Ca7Ni4Sn13 (P4/m): theory against experiment

Lattice constant c: calculated: PBE 4.622 Å | lab: 4.594 Å (diffraction)
Lattice constant a: calculated: PBE 11.28 Å | lab: 11.2 Å (diffraction)
Volume: calculated: PBE 24.5 Å³/atom; r²SCAN 24.01 Å³/atom | lab: 24.01 Å³/atom (diffraction)